Computed values

CsO [Immm] by CHGNet 0.3.0 (machine-learned potential) -> average volume per atom 27 A^3/atom; vs experimental value: volume = 26.11 Å³/atom (diffraction)